Computed values

| crystal | symmetry | case | method | remark | result | lab value |
|---|---|---|---|---|---|---|
| HfZrNbN3 | P-3m1 | P-3m1 site ordering, fraction of unlike pairs = 33% | PET-OMat-S (machine-learned potential) | - | volume per atom 11.6 Å^3/atom | - |
| Hf2MnCo | P4/mmm | P4/mmm site ordering, fraction of unlike pairs = 33% | PBE | - | DOS within ~0.4 eV of EF 0.669 states/eV per atom | - |
| LiEuRh | Pnma | - | PBE+U | - | net magnetic moment μ 2.33 μB/atom | - |
| SrNbO3 | Pm-3m | in the SrTiO3 lattice | SevenNet-0 (machine-learned potential) | - | frequency of the lowest Γ-point optical mode (negative values denote imaginary frequencies) 128.5 1/cm | - |
| KAgAlF5 | Pmmm | shear strain of +1.12% between the [001] and [100] directions | PBE+D3 | - | me* 0.68 m₀ | - |
| ZrCo3B3C | P63/m | - | PBE | - | enthalpy of formation -0.18 eV per atom | - |
| ordered Cd0.5Zn0.5F2 | Cmmm | - | LDA | - | computed bandgap energy 2.86 eV | - |
| aluminum antimonide (AlSb) | F-43m | in the GaSb lattice | PBE+D3 | without LO-TO splitting | highest Γ-point phonon frequency 313 1/cm | unstrained AlSb (F-43m): highest zone-centre phonon 319 cm⁻¹ (infrared reststrahlen reflectivity) |
| ordered Sr0.5Ca0.5Zn2Bi2 | P2/m | - | PBEsol | doubtful | DOS within ~0.2 eV of EF 0.064 states/eV per atom | - |
| ordered Ta0.25Nb0.75As0.5P0.5 | Pmm2 | (001) plane strained biaxially by -1.2% | PBEsol | - | ΔE vs. the undeformed cell 5.688 meV atom⁻¹; avg. in-plane stress (+ = tension) -4.470 GPa | - |
| sinoite (disilicon dinitride oxide) | - | (001) plane strained biaxially by -3% | PBEsol | - | frequency of the lowest Γ-point optical mode (negative values denote imaginary frequencies) 200.9 1/cm; mean high-frequency relative permittivity 3.461; static refractive index n(0) averaged over directions 1.861 | unstrained Si2N2O (Cmc21): refractive index 1.74 (at 589 nm, least principal value) |
| NbC | P-6m2 | - | TPSS | - | DOS within ~0.2 eV of EF 0.843 states/eV per atom; Fermi-surface average of vF 3.594 10⁵ m/s | - |
| Au3Cu3Sn2 | Amm2 | +4.5% uniaxial strain along [100], other dimensions held | LDA | - | DOS within ~0.2 eV of EF 0.281 states/eV per atom | - |
| Zr3AlN | Pm-3m | - | PET-OMat-S (machine-learned potential) | - | enthalpy of formation -0.94 eV per atom | - |
| tellurium (Te) | Pm-3m | - | PBEsol | - | length of lattice vector a 3.142 Å; density ρ 6.830 g/cm³; mean distance to the closest neighbouring atom 3.142 Å | Te (rhombic (as listed), metallic): density 6.25 g/cm³ |
| GaBNP | P-6m2 | - | HSE06@PBE | - | computed smallest valence-to-conduction band gap at the same k-point 1.559 eV | - |